Simulation summary

Compound & Space group & System & Theory & Remark & Result & expt. \\
\hline
In₂AlP₂As & Cm & - & GGA-PBE & - & computed smallest direct gap 0.931 eV & - \\
AgInS₂ & Aem2 & - & GGA-PBE & doubtful: it relaxed to a cell whose proportions differ from the given one's by over 8% & formation energy -0.40 eV per atom & - \\
MoSeTe & P6̄m2 & (0001) biaxial strain, ε = +0.5% & PBE+D3(BJ) & - & strain normal to the (0001) plane -0.217 % & - \\
WO₃ & P4/nmm & - & GGA-PBE & - & lattice constant a 5.340 Å; lattice constant c 4.004 Å; density 6.743 g/cm³; mean distance to the nearest neighbour 1.829 Å; longest distance from W to its first shell of neighbours 1.907 Å & a = 5.25, c = 3.915 Å (tetragonal, above 700 °C); WO3 (P21/c): density = 7.16 g/cm³ (crystalline, approximate) \\
orthorhombic tridymite (SiO2) & C2221 & - & rigid-ion Morse (force field) & - & volume 15.2 Å³ per atom & volume = 15.08 Å³/atom (diffraction) \\
Cu2O & Pn-3m & +4.5% shear strain between [001] and [110] & LDA & - & mean electron effective mass 0.97 electron masses & unstrained Cu2O (cuprite, Pn-3m): electron mass = 0.99 m_e (polaron mass, uncorrected) \\
Ga3PSb2 & P3m1 & - & GGA-PBE & - & volume 26.9 Å³ per atom & - \\
ordered Hf₀.₅Zr₀.₅O₂ & P4̄m2 & - & PW91 & doubtful & hole mass (harmonic mean over directions) 1.296 m_e & - \\
PbCaZrSnO₆ & F4̄3m & - & SevenNet-l3i5 (machine-learned potential) & - & volume 14.2 Å³ per atom & - \\
fct CoPt & - & - & CHGNet 0.3.0 (machine-learned potential) & - & lowest optical phonon at the zone centre (negative if imaginary) 79.08 cm⁻¹ & - \\
ordered Hf₀.₂₅Zr₀.₇₅O₂ & I4̄2m & - & HSE06@PBE & - & computed band gap 6.16 eV & - \\
In₂Sc₃Al₃N₈ & Cm & using the In₂Ga₃Al₃N₈ cell parameters & GGA-PBE & - & hole mass (harmonic mean over directions) 0.956 m_e & - \\